When K2NaZnF6 (I4/m) is calculated with PET-MAD-S 1.6 (machine-learned potential) (remark: doubtful), the bulk modulus B is 49 GPa.
We ran DFT (PBEsol) on Ga2AlSb2As (C2221) and found that its bulk modulus B is 58 GPa.
We ran vdW-DF2 on S2 Ti1 (No. 194) and found that its bulk modulus B is 38 GPa. When S2 Ti1 (P-3m1) is measured, the bulk modulus is 45.9 GPa (by x-ray diffraction under pressure).
When C6H18B3Cl6N3Pb3 (No. 161) is calculated with HSE06+D3(BJ), the bulk modulus B is 12 GPa.
We ran SevenNet-0 (machine-learned potential) on Cs1 F6 Mn1 V1 (No. 162) and found that its bulk modulus B is 29 GPa.
We ran r2SCAN meta-GGA on Cr1 Na1 S2 (No. 164) and found that its bulk modulus B is 66 GPa.
We ran r2SCAN+D3(BJ) on Br6 Hf1 Li2 (No. 162) and found that its bulk modulus B is 16 GPa.
We ran r2SCAN+D3(BJ) on Ge1 S1 Se1 (No. 3) and found that its bulk modulus B is 30 GPa.
We ran DFT (PBEsol) on Al4 Ni3 Rh1 (No. 123) and found that its bulk modulus B is 182 GPa.
When Co3 Fe3 Ni1 (No. 107) is calculated with EAM (force field), the bulk modulus B is 146 GPa.
We ran PET-OMAD-S (machine-learned potential) on Ca3 La1 S4 (No. 65) and found that its bulk modulus B is 68 GPa.
When RhSeBr (P3m1) (on the lattice of RhTeBr) is calculated with rev-vdW-DF2, the bulk modulus B is 14 GPa.
When H1 Nb1 S2 (No. 160) is calculated with r2SCAN+D3(BJ), the bulk modulus B is 60 GPa.
We ran HSE06 hybrid DFT on Pd4 Ru1 Sc5 (No. 123) and found that its bulk modulus B is 123 GPa.
When Ag1 Au1 Rh8 (No. 10) is calculated with PET-OMat-S (machine-learned potential), the bulk modulus B is 205 GPa.
We ran PET-OMat-S (machine-learned potential) on Ti3Fe2Ag (P4/mmm) and found that its bulk modulus B is 140 GPa.
We ran PET-OMAD-S (machine-learned potential) on ZrPd3 (Pm-3m) and found that its bulk modulus B is 178 GPa.
When Cd1 Sn1 Ti6 (No. 25) is calculated with PET-OMAD-S (machine-learned potential), the bulk modulus B is 111 GPa.
We ran MACE-MPA-0 (machine-learned potential) on Ca2 Co1 Cu2 O2 S2 (No. 139) (remark: doubtful: it relaxed to a cell whose proportions differ from the given one's by over 8%) and found that its bulk modulus B is 82 GPa.
We ran r2SCAN meta-GGA on Fe1 Pt1 Ta1 Ti1 (No. 216) (in the TiTaFeCo lattice) and found that its bulk modulus B is 309 GPa.
When Rb1 Sc2 Se4 Tl1 (No. 187) (in the RbTlSc2S4 lattice) is calculated with SevenNet-0 (machine-learned potential), the bulk modulus B is 72 GPa.
When In5 P4 Sb1 (No. 160) is calculated with PET-OMat-S (machine-learned potential), the bulk modulus B is 51 GPa.
When YScS (P4/nmm) is calculated with PET-MAD-S 1.6 (machine-learned potential), the bulk modulus B is 52 GPa.
When C14H8Te2 (P21/c) is calculated with HSE06+D3(BJ), the bulk modulus B is 10 GPa.
When Ag2 Au1 In1 La4 (No. 166) is calculated with PET-MAD-S 1.6 (machine-learned potential), the bulk modulus B is 56 GPa.
When Cu1 Pt1 Rh1 Ti1 (No. 47) is calculated with SG4, the bulk modulus B is 232 GPa.
We ran MACE-MPA-0 (machine-learned potential) on Be2 S1 Te1 (No. 26) and found that its bulk modulus B is 74 GPa.
When Ag1 Ni1 (No. 51) is calculated with MACE-MPA-0 (machine-learned potential), the bulk modulus B is 114 GPa.
We ran DFT (PBEsol) on NaIn2I3 (Immm) and found that its bulk modulus B is 18 GPa.
We ran Stillinger-Weber (force field) on Zn2HgS2Te (Cm) and found that its bulk modulus B is 77 GPa.
We ran DFT (PBEsol) on Au2 Ga5 In1 Sr2 (No. 5) and found that its bulk modulus B is 67 GPa.
We ran r2SCAN meta-GGA on Al5 Co6 Nb1 (No. 65) (remark: doubtful) and found that its bulk modulus B is 187 GPa.